{"formula": "C14H9LaN2O10", "sg": "P-1", "xc": "r²SCAN+rVV10", "atomic volume [Å3/atom]": 9.7}
{"formula": "orthorhombic Hf1 P1 Sc2", "sg": "Cmcm", "xc": "r2SCAN", "atomic volume [Å3/atom]": 19.7}
{"formula": "monoclinic Cl7 In3 Te1", "sg": "Cm", "xc": "r²SCAN+rVV10", "atomic volume [Å3/atom]": 28.1}
{"formula": "NaNpPd2P2", "sg": "P-3m1", "xc": "r2SCAN", "atomic volume [Å3/atom]": 19.6}
{"formula": "monoclinic Bi1 Nd1 Rb2 S4", "sg": "P2/m", "xc": "r²SCAN+rVV10", "atomic volume [Å3/atom]": 28.7}
{"formula": "hexagonal Co3 Ni1", "sg": "P-6m2", "xc": "r2SCAN", "atomic volume [Å3/atom]": 10.6}
{"formula": "monoclinic C12H8CuN2O4", "sg": "Cc", "xc": "r²SCAN+rVV10", "atomic volume [Å3/atom]": 12.1}
{"formula": "hexagonal Pa1 Si2", "sg": "P6/mmm", "xc": "r2SCAN", "atomic volume [Å3/atom]": 18.4}
{"formula": "Fr2ThBr6", "sg": "Fm-3m", "xc": "r²SCAN+rVV10", "atomic volume [Å3/atom]": 38.9}
{"formula": "Pt2Ag3Au4", "sg": "C2/m", "xc": "r2SCAN", "atomic volume [Å3/atom]": 16.9}
{"formula": "Gd3Ni2Hg2", "sg": "Cmmm", "xc": "r2SCAN", "atomic volume [Å3/atom]": 22.1}
{"formula": "orthorhombic C2 Li1 N4 Yb1", "sg": "Pbcn", "xc": "r2SCAN", "atomic volume [Å3/atom]": 12.6}
{"formula": "Y5Cr2C7", "sg": "Cmmm", "xc": "r2SCAN", "atomic volume [Å3/atom]": 14.1}
{"formula": "TlHgCrF6", "sg": "P312", "xc": "r²SCAN+U", "atomic volume [Å3/atom]": 18.0}
{"formula": "rhombohedral Ba1 Ca2 Mg1 Zn4", "sg": "R-3m", "xc": "r2SCAN", "atomic volume [Å3/atom]": 26.7}
{"formula": "Tl2BaTcI8", "sg": "P-1", "xc": "r²SCAN+rVV10", "atomic volume [Å3/atom]": 40.5}
{"formula": "hexagonal Al2 Pt3 Sr1", "sg": "P6/mmm", "xc": "r2SCAN", "atomic volume [Å3/atom]": 18.2, "measured": "volume = 18.02 Å³/atom (293 K, diffraction)"}
{"formula": "monoclinic Ag1 Pd3 Sb1", "sg": "P21/m", "xc": "r2SCAN", "atomic volume [Å3/atom]": 16.6}
{"formula": "monoclinic Ni3 O8 Te1", "sg": "P2", "xc": "r²SCAN+U", "atomic volume [Å3/atom]": 9.8}
{"formula": "orthorhombic Au1 In4 Ir1 Y2", "sg": "Amm2", "xc": "r2SCAN", "atomic volume [Å3/atom]": 22.3}
{"formula": "VMnAs2", "sg": "Pnnm", "xc": "r2SCAN", "atomic volume [Å3/atom]": 17.0}
{"formula": "orthorhombic Ca4 Fe1 Sn8", "sg": "Pmm2", "xc": "r2SCAN", "atomic volume [Å3/atom]": 26.6}
{"formula": "orthorhombic Cs1 Cu1 Nd2 Se4", "sg": "Cmcm", "xc": "r²SCAN+rVV10", "atomic volume [Å3/atom]": 28.7}
{"formula": "monoclinic Cs4 S7 V2", "sg": "C2/m", "xc": "r²SCAN+rVV10", "atomic volume [Å3/atom]": 32.9}
{"formula": "orthorhombic In3 Sc1 Zr2", "sg": "Cmmm", "xc": "r2SCAN", "atomic volume [Å3/atom]": 22.1}
{"formula": "NaBiTeS", "sg": "R3m", "xc": "r²SCAN+rVV10", "atomic volume [Å3/atom]": 27.7}
{"formula": "Sc2MgPd3", "sg": "P-3m1", "xc": "r2SCAN", "atomic volume [Å3/atom]": 17.2}
{"formula": "monoclinic Fe1 Hf3 Sn1", "sg": "P21/m", "xc": "r2SCAN", "atomic volume [Å3/atom]": 20.2}
{"formula": "orthorhombic Ca1 Pd1 Y2", "sg": "Cmcm", "xc": "r2SCAN", "atomic volume [Å3/atom]": 29.1}
{"formula": "cubic Ca1 F12 Mn3 Tl4", "sg": "Im-3m", "xc": "r²SCAN+U", "atomic volume [Å3/atom]": 15.8}
{"formula": "rhombohedral Ba1 F6 Zn1", "sg": "R-3m", "xc": "r2SCAN", "atomic volume [Å3/atom]": 14.0}
{"formula": "NaTl3Th2Se6", "sg": "C2/m", "xc": "r²SCAN+rVV10", "atomic volume [Å3/atom]": 30.4}